Rh2ZnGe in P4/mmm, (110) surface, 8.5 Å film
functional: r2SCAN meta-GGA
work function: 4.8 eV

CrPd₆Ga in P4/mmm, no. 123, point defect Pt_Pd (next to 4 Cr and 8 Pd), 1 in 24
functional: PBEsol+DMFT
largest lasting moment of a d shell in the paramagnet: 3.950 μB
largest instantaneous moment of a d shell: 4.107 μB

NbVW₂ in F-43m, no. 216, neutral point defect v_V, 32-atom cell, from the pure elements
functional: BLYP
remark: doubtful: it includes the strain energy of another functional's geometry
formation energy: 2.2 eV

Pb₄Se₃Te in Fmmm, no. 69
functional: HSE06 hybrid DFT
formation energy: -0.6 eV per atom

TiMnSb in Pnma, no. 62, (010) facet, 7.6 Å film
functional: DFT (PBEsol)
remark: doubtful
density of states within about 0.2 eV of the Fermi level: 0.879 states/eV per atom
spin polarisation near the Fermi level: -30.23 %
largest spin moment on one atom: 3.119 μB

Ba2ScZrO6 in Fm-3m, neutral Zr interstitial, 30-atom cell
functional: r2SCAN meta-GGA
largest shift of a host atom: 1.042 Å

ScZnGaAl in Pmmm
functional: SG4
density of states within about 0.4 eV of the Fermi level: 0.318 states/eV per atom

monoclinic HfMo₂O₈ in C2/c, no. 15
functional: r2SCAN meta-GGA
lattice constant a: 11.45 Å
lattice constant b: 7.881 Å
lattice constant c: 7.444 Å
measured: a = 11.414, b = 7.91, c = 7.439 Å (powder X-ray diffraction, on the paper's own axes)

Rb₂PdBr₄Cl₂ in I4/mmm, no. 139, (101) facet, 11.8 Å film
functional: HSE06 hybrid DFT
calculated band gap: 1.8 eV

EuAg₅ in P6/mmm, no. 191, point defect K_Eu, 1 in 6
functional: r2SCAN meta-GGA
density of states within about 0.4 eV of the Fermi level: 0.911 states/eV per atom
spin polarisation near the Fermi level: 63.71 %
net spin moment of the cell: 36.49 μB
largest spin moment on one atom: 6.975 μB

Mg₂ZnO₃ in P4/nmm, no. 129, (100) facet, 9.0 Å film
functional: HSE12s
calculated band gap: 2.8 eV

CdZnSSe in Pmn21, (100) surface, 8.1 Å film
functional: DFT (PBEsol)
surface energy: 0.4 J/m²

PtPdIn in C2/m, (010) surface, 8.2 Å film
functional: r2SCAN+SOC
work function: 4.7 eV

Pd₈GaTe₂ in P-1, no. 2, (001) facet, 12.7 Å film
functional: EV93
remark: doubtful: the cells may differ in a second way, such as a distortion that only some of them made, so their differences needn't come from the stated change
work function: 4.1 eV

Ta5WCN5 in Pm
functional: r2SCAN meta-GGA
lattice constant a: 5.225 Å
lattice constant b: 2.897 Å
lattice constant c: 9.011 Å

Pt2B, (010) film, about 8 Å thick, with Au for the outermost Pt
functional: DFT (PBEsol)
mean distance to the nearest neighbour: 2.121 Å
height between the outermost atoms: 7.475 Å
distance from a replaced site to the nearest atom of the rest of the film: 2.176 Å